* WV₂ (space group #227): DFT (r2SCAN) (remark: without LO-TO splitting) highest zone-center phonon 458 cm-1
* zinc-blende AlAs (space group F-43m), +0.8% biaxial strain in the (111) plane: DFT-PBEsol (remark: without LO-TO splitting) highest zone-center phonon 351 cm-1 [measured: unstrained AlAs (zinc blende, F-43m): highest zone-centre phonon = 363 cm⁻¹ (Raman)]